Computed values

With BEEF-vdW, we obtain for CdSiTeO$_6$ (P312) an electron effective mass m* of 0.31 m_e.

With r²SCAN, we obtain for AgTiB (Cmcm) a lowest q = 0 optical phonon frequency ν$_{opt}$ (minus sign if imaginary) of 143.7 cm^-1.

Calculations on Al$_3$FeTiZr (R3m) with LDA+SOC yield a total magnetic moment per atom of 0.16 μB per atom.

With HSE06, we obtain for chalcopyrite ZnSnN2 (I-42d) a mean atomic volume of 13.5 Å^3/atom.

Calculations on PbCd$_4$S$_4$Se (R3m) with r²SCAN yield an electron effective mass m* of 0.26 m_e.

With PBEsol+D3(BJ), we obtain for indium sulphide (Imm2) (+2% uniaxial strain along [100]) a mean atomic volume of 24.1 Å^3/atom. Measurements on unstrained In2S3 (R-3c) find a volume of 21.83 Å³/atom (diffraction).

With HISS, we obtain for AlIn$_6$AsSb$_6$ (Imm2) an electron effective mass m* of 0.05 m_e.

With SevenNet-0 (machine-learned potential), we obtain for ordered TiPtNiIn$_{0.5}$Al$_{0.5}$ (P$\bar{4}$m2) (-1% uniaxial strain along [001]) a ΔE vs. the undeformed cell of 0.171 meV atom⁻¹ and a uniaxial stress σ (positive in tension) of -0.368 GPa.